Computed values

We ran r2SCAN0 on Cs₂SiS₄ (space group C2/m, No. 12) (in the Cs₂SiSe₄ lattice) and found that its calculated direct band gap is 4.859 eV.
When beta-germanium nitride (-4.5% equibiaxial strain in (0001)) is calculated with HSEsol, the calculated band-gap energy is 3.86 eV.
When silicon pyrophosphate (SiP₂O₇) (space group P6₃/m, No. 176) is calculated with DFT (LDA), the m_e* is 0.70 m_e.
When cubic barium zirconate (in the PbZrO₃ lattice) is calculated with DFT-PBE, the calculated band-gap energy is 3.24 eV. In experiments on unstrained BaZrO3 (cubic perovskite, Pm-3m), the band gap is 5.3 eV.
We ran DFT-PBEsol on Ag2Cu2TeO6 (space group C2/m) and found that its mean Ag-site bond distance (CN = 6) is 2.759 Å.
We ran PBE+D3 on boron nitride (BN) (space group F4̄3m, No. 216) and found that its calculated direct band gap is 8.826 eV. In experiments on BN (hexagonal layered, P63/mmc), the smallest direct gap is 6.36 eV (film, 300 K, photocurrent excitation spectroscopy).
When Ruddlesden–Popper Ba₃Sn₂O₇ is calculated with DFT-PBEsol (remark: doubtful), the hole conductivity effective mass (directional harmonic mean) is 1.317 m_e.
When BaCd₂Sb₂ (space group P3̄m1, No. 164) is calculated with vdW-DF, the incompressibility is 33 GPa.
When barium metasilicate (BaSiO₃) (space group Amm2, No. 38) is calculated with DFT-PBE, the calculated band-gap energy is 2.77 eV.
When m-hafnium oxide (+2% equibiaxial strain in (001)) is calculated with DFT-PBE, the V/N is 11.9 Å3/atom. In the lab, unstrained HfO2 (P21/c) shows a volume of 11.53 Å³/atom (diffraction).
When Sn₆GePb₉ (space group R3m, No. 160) is calculated with DFT-PBE, the crystal density is 6.882 g/cm3, the avg. NN distance r_NN is 2.918 Å, the a-axis lattice constant is 4.823 Å, the c-axis lattice parameter is 95.22 Å and the mean Pb-site bond distance (CN = 4) is 2.992 Å.
When platinum monogermanide (PtGe) (space group F4̄3m, No. 216) is calculated with PET-OMAD-S (machine-learned potential), the V/N is 21.3 Å3/atom. As measured, PtGe (Pnma) has a volume of 16.14 Å³/atom (diffraction).
When low cristobalite (silica) is calculated with rigid-ion Morse (force field) (remark: doubtful), the ΔE (vs. Pna21 phase) is -10.75 meV per atom.
When ScTiIr₄ (space group F4̄3m, No. 216) is calculated with PET-MAD-S 1.6 (machine-learned potential), the VRH shear modulus G is 93.46 GPa, the VRH Young's modulus is 248.5 GPa, the second-order elastic constant C11 is 342.1 GPa, the second-order elastic constant C12 is 192.5 GPa, the second-order elastic constant C44 is 108.5 GPa and the Poisson's ratio (Hill) is 0.329.
We ran DFT-PBEsol on HfZrTi₂Si₄ (space group Pm, No. 6) and found that its formation energy from the elements is -0.89 eV/atom.
We ran DFT-PBE on BC8 silicon (at p = 3 GPa) and found that its a-axis lattice constant is 6.582 Å, its crystal density is 2.616 g/cm3, its avg. NN distance r_NN is 2.339 Å, its min. Si–1NN distance is 2.339 Å, its longest Si–neighbour distance in the first coordination sphere is 2.364 Å and its ΔV/V_0 is -3.559 %. In the lab, Si (Ia-3) at ambient pressure shows a = 6.636 Å (powder). In the lab, Si (Si-III (gamma), cubic, Ia-3) shows a density of 2.559 g/cm³ (metastable, after pressure release).
We ran hybrid DFT (HSE06) on LaYAl2O6 (space group I-42m) and found that its calculated band-gap energy is 5.20 eV.
We ran DFT (r2SCAN) on K2Au3 (space group Immm) (+2.4% biaxial strain in the (001) plane) and found that its a-axis lattice constant is 5.022 Å, its b lattice parameter is 5.631 Å, its c-axis lattice parameter is 9.866 Å, its crystal density is 7.966 g/cm3, its avg. NN distance r_NN is 3.027 Å and its min. K–1NN distance is 3.345 Å. In the lab, K2Au3 (Immm) shows a = 4.875, b = 5.454, c = 10.004 Å (single crystal, 291 K, single-crystal X-ray diffraction, on the paper's own axes).
We ran PET-OMat-S (machine-learned potential) on indium(II) chloride (InCl₂) (space group Pnna, No. 52) (remark: without LO-TO splitting) and found that its maximum zone-center phonon frequency (no LO-TO splitting) is 314 cm^-1.
We ran DFT-PBEsol on RbMg4ScAs4 (space group P2/m) and found that its a-axis lattice constant is 7.056 Å, its b lattice parameter is 4.324 Å, its c-axis lattice parameter is 7.647 Å, its crystal density is 3.754 g/cm3, its avg. NN distance r_NN is 2.686 Å and its β (conventional cell) is 90.57 °.
When Cs₂Pb₂Br₃Cl₃ (space group R3̄m, No. 166) (under biaxial strain of +2% in the (0001) plane, other dimensions fixed) is calculated with SevenNet-0 (machine-learned potential), the energy difference ΔE with respect to the unstrained lattice is 4.290 meV per atom and the average in-plane normal stress (+ tensile, − compressive) is 0.817 GPa.
We ran DFT-PBE on Pb₄SnS₃Te₂ (space group I4mm, No. 107) (+3% equibiaxial strain in (001)) (remark: doubtful: the gap is so narrow that the bands may be crossed or inverted) and found that its calculated band-gap energy is 0.12 eV.
When manganese sulfide (MnS) (space group Cmc2₁, No. 36) (+1.5% [100] uniaxial strain) is calculated with DFT-PBEsol, the largest atomic spin magnetic moment is 3.789 μ_B, the energy difference ΔE with respect to the unstrained lattice is 0.592 meV per atom and the uniaxial tensile stress (negative in compression) is 0.766 GPa. Measurements on unstrained MnS (α, Fm-3m) find an ordered moment of 5 μB (for Mn, low temperature, neutron diffraction).
We ran PBE0@PBE on hexagonal lanthanum oxide (-1% equibiaxial strain in (0001)) (remark: doubtful: the step to a band edge, which was taken from another method's bands, may not hold here) and found that its calculated direct band gap is 6.574 eV. In the lab, La2O3 (C-form, Ia-3) shows an optical gap of 5.6 eV (film, onset of strong absorption, UV absorption edge).